compound; symmetry; case; theory; remark; result; measured
C4H9NO3; P212121; -; HSE06+D3; -; theoretical E_g 7.01 eV; -
La4Ag3Au; P4/mmm, tetragonal; under 2 GPa pressure; PBEsol; -; DOS within ~0.2 eV of E_F 1.068 states/eV per atom; -
CaMgAuSi2; I-4m2, tetragonal; -; LDA; -; DOS within ~0.2 eV of E_F 0.212 states/eV per atom; -
Fe4Ni3Mn; Pmmm, orthorhombic; -; PBEsol; doubtful; "calculated density 8.797 g/cm³; mean NN distance 2.452 angstrom; lattice parameter a 3.477 angstrom; lattice constant b 3.557 angstrom; c lattice constant 6.935 angstrom; average of the 12 shortest interatomic distances from the Ni site 2.477 angstrom"; -
MAX-phase Mo2GaC; -; -0.8% [0001] uniaxial strain; PBEsol; -; mean atomic volume 13.0 Å³ per atom; -
NbFeIrNi; Pmmm, orthorhombic; under biaxial strain of -4.5% in the (001) plane; LDA; -; magnetization M 0.24 μB/atom; -
Mg2RuH6; Fm-3m; +2% uniaxial strain along [111]; WC; -; electron effective mass m* 0.71 m_e; -
C34H16; P2_1/c, monoclinic; -; HSE06+D3; -; "shortest C–neighbor distance in the first coordination shell 1.080 angstrom; longest center-to-vertex distance in the C coordination polyhedron 1.458 angstrom"; -
Pd3Ni3GeSi5; P4mm, tetragonal; under uniaxial strain of -3.6% in the [110] direction, other dimensions fixed; HSE06; -; "DOS within ~0.4 eV of E_F 0.224 states/eV per atom; strain energy 17.65 meV/atom; uniaxial stress (+ tensile, − compressive) -12.59 GPa"; -
Cd4OS3; Pmn2_1, orthorhombic; +1.5% [100] uniaxial strain; HSE06; -; "longest center-to-vertex distance in the O coordination polyhedron 2.231 angstrom; mean transverse strain ε_trans -0.561 %"; -
Fe10CoPt; P-1, triclinic; -; MS-B86bl; -; magnetization M 2.41 μB/atom; -
WCo5; Cmmm, orthorhombic; -; PBEsol; -; "polycrystalline longitudinal sound velocity 6.052 km/s; polycrystalline transverse sound velocity 3.348 km/s; Debye temperature from elastic constants 500.5 K"; -
Nb3Ru5Ni4; Pmmm, orthorhombic; under biaxial strain of -2% in the (100) plane; HSE06; -; mean atomic volume 13.0 Å³ per atom; -
tetragonal YNbO4; I41/a; +2% biaxial strain in the (001) plane; LDA; -; "strain energy 10.61 meV/atom; half-trace of the in-plane stress tensor (compression negative) 6.948 GPa"; -
Sn3Bi2Se3Te3; C2/m, monoclinic; under biaxial strain of +3% in the (010) plane; LAK; -; DOS within ~0.4 eV of E_F 0.293 states/eV per atom; -
NiAs-type TiS; -; -; MS-PBEl; -; theoretical E_g 0.00 eV; -
CdInPS; R3m; -; PBEsol; -; mean atomic volume 25.1 Å³ per atom; -
Sm2CoGe2; C2/m, monoclinic; -; PBE; -; formation energy per atom -0.70 eV atom⁻¹; -
Mg2In3GaO8; R-3m; -; r2SCAN; -; "calculated density 5.737 g/cm³; mean NN distance 2.042 angstrom; lattice parameter a 6.257 angstrom; c lattice constant 15.13 angstrom; average of the 6 shortest interatomic distances from the In site 2.171 angstrom"; -
Pb2AuCuS2F2; P-4m2, tetragonal; -; SevenNet-0 (machine-learned potential); -; formation energy per atom -0.92 eV atom⁻¹; -
SrSnZr2O6; R3, rhombohedral; -; PBEsol; -; "elastic modulus C33 61.83 GPa; elastic modulus C44 35.29 GPa; Poisson's ratio (Voigt–Reuss–Hill average) 0.312; polycrystalline longitudinal sound velocity 4.888 km/s; polycrystalline transverse sound velocity 2.554 km/s; Debye temperature from elastic constants 342.0 K"; -
2H-CuAlO2; P63/mmc; +2.4% uniaxial strain along [11-20]; PBEsol; doubtful; reciprocal of the direction-averaged inverse hole effective mass 5.664 m_e; unstrained CuAlO2 (delafossite 3R, R-3m): hole mass = 0.9 m_e (single crystal, in the basal plane, 300 K, ARPES)
AuBe5-type UNi5; -; -; GAM; without LO-TO splitting; maximum zone-center phonon frequency (no LO-TO splitting) 382 cm-1; -
SnTe; Pnma, orthorhombic; [010]–[001] shear strain: +5.4%; HSE06; -; theoretical lowest direct bandgap 0.909 eV; unstrained SnTe (NaCl type, Fm-3m): band gap = 0.18 eV (at L)
PdGeSe4; P2/m, monoclinic; under biaxial strain of +2% in the (100) plane; HSE06+D3(BJ); -; theoretical E_g 0.00 eV; -
Cr4VSe8; P-3m1, trigonal; -; SevenNet-l3i5 (machine-learned potential); -; "shear modulus (VRH average) 26.58 GPa; polycrystalline Young's modulus (Hill) 66.67 GPa; elastic modulus C11 87.56 GPa; elastic modulus C12 32.09 GPa; elastic modulus C13 29.18 GPa; elastic modulus C33 59.08 GPa"; -
Ti4CoAu; P4/mmm, tetragonal; -; OFR2; -; theoretical E_g 0.00 eV; -
MnCu3Zn4; P4/mmm, tetragonal; -; r2SCAN+SOC; -; theoretical E_g 0.00 eV; -
Hf2ZrS4Te2; P3m1, trigonal; -; rev-vdW-DF2; -; theoretical E_g 0.00 eV; -
Y2Co4Si3P; P4mm, tetragonal; under uniaxial strain of +2% in the [110] direction, other dimensions fixed; r2SCAN; -; "DOS within ~0.2 eV of E_F 0.488 states/eV per atom; DOS spin polarization near E_F 31.36 %; largest local magnetic moment (spin contribution) 0.698 μB; strain energy 4.459 meV/atom; uniaxial stress (+ tensile, − compressive) 4.129 GPa"; -
Sc2Ni2Zn; Immm, orthorhombic; under 6 GPa pressure; r2SCAN; -; DOS within ~0.2 eV of E_F 0.573 states/eV per atom; -
C10H8Cl2CuI2N2; P-1; +1.5% uniaxial strain along [100], other dimensions held; optB88-vdW; doubtful; electron effective mass m* 2.94 m_e; -